DFT results

Formula; Space group; System; Theory; Remark; V/N [Å³/atom]; lab value
AlP (aluminum phosphide); P-6m2; -; LDA; -; 16.2; -
PdSr2O3; Immm; under uniaxial strain of +1% in the [001] direction; WC; -; 14.9; unstrained PdSr2O3 (Immm): volume = 15.10 Å³/atom (diffraction)
Zr2Lu2O7 pyrochlore; -; -; GGA-PBE; -; 13.0; -
AlSbP2Br2; P2/m; 3 GPa; PET-MAD-S 1.6 (machine-learned potential); -; 22.6; -
ordered Sn0.25Si0.75O2; P-4m2; 6 GPa; SevenNet-0+D3(BJ) (machine-learned potential); -; 18.8; -
Ti2N2O; Cmc21; -2% uniaxial strain along [001]; GGA-PBE; -; 16.5; -
PbTi3; P6_3/mmc; (0001) biaxial strain, ε = +2.4%; EAM (force field); -; 22.7; -
HfSe; P-6m2; -; r²SCAN; -; 19.2; -
ordered Sn0.25Si0.75; R3m; under uniaxial strain of -1.5% in the [0001] direction; GGA-PBE; -; 23.8; -
MgSnO3 (magnesium metastannate); I4/mcm; -; rigid-ion Morse (force field); -; 11.9; -
WSeS; P-6m2; -; GFN1-xTB (tight binding); -; 17.9; -
TaTiBa2O6; P4/mmm; (001) biaxial strain, ε = -1%; MACE-MPA-0 (machine-learned potential); -; 13.7; -
AlRuSc2O6; I4/m; -; GGA-PBE; -; 10.4; -
ThCr2Si2-type Ni2KSe2; -; -; GGA-PBE; -; 20.6; volume = 20.49 Å³/atom (diffraction)
ZrPt3S6Se2; P3m1; -; GFN1-xTB (tight binding); doubtful: it relaxed to a cell whose proportions differ from the given one's by over 8%; 18.0; -
ordered Ti0.5Zr0.5O2; Cmmm; 5 GPa; GGA-PBEsol; -; 11.3; -
WMoSi4; C2/m; +1.5% biaxial strain in the (001) plane; MACE-MPA-0 (machine-learned potential); -; 13.8; -
Ga5MgP4; R3m; -; SevenNet-0 (machine-learned potential); -; 22.3; -
ReWO6; P4/mmm; (001) biaxial strain, ε = -3.6%; GGA-PBE; -; 12.8; -
layered alpha-lithium aluminum oxide; -; (0001) biaxial strain, ε = +1%; GGA-PBEsol; -; 8.2; unstrained LiAlO2 (P41212): volume = 10.52 Å³/atom (diffraction)
Bi3SnFe2O8; Ama2; -; PBE+U; -; 16.7; -
ZnTe (zinc telluride); P6_3/mmc; -; GGA-PBEsol; -; 22.9; ZnTe (F-43m): volume = 28.22 Å³/atom (diffraction)
orthorhombic silicon disulfide; Ibam; 2 GPa; PET-OMAD-S+D3(BJ) (machine-learned potential); -; 20.3; SiS2 (Ibam) at ambient pressure: volume = 24.96 Å³/atom (diffraction)
YCuAl; P-62m; -; SevenNet-l3i5 (machine-learned potential); -; 19.2; -
SnSi6C7; R3m; 8 GPa; GGA-PBE; -; 10.9; -
NiGe (nickel germanide); P6/mmm; -; AM05; -; 13.7; NiGe (Pnma): volume = 13.40 Å³/atom (diffraction)
ordered Mg0.5Zn0.5In2O4; F-43m; (001) biaxial strain, ε = -2%; PET-OMat-S (machine-learned potential); -; 13.0; -
1T-tantalum disulfide; -; 2 GPa; PBE+D3(BJ); -; 17.8; TaS2 (Fmm2) at ambient pressure: volume = 35.06 Å³/atom (diffraction)
BeMg2PAs; P3m1; -; GGA-PBE; -; 18.0; -
MoMn; Cmmm; -; GGA-PBE; -; 13.7; -
ordered Hf0.5Zr0.5O2; Pmmn; under uniaxial strain of +0.8% in the [100] direction; GGA-PBEsol; -; 11.0; -
In2O3 (indium(III) oxide); Pnma; -; SevenNet-l3i5+D3(BJ) (machine-learned potential); -; 12.2; In2O3 (R-3c): volume = 12.61 Å³/atom (diffraction)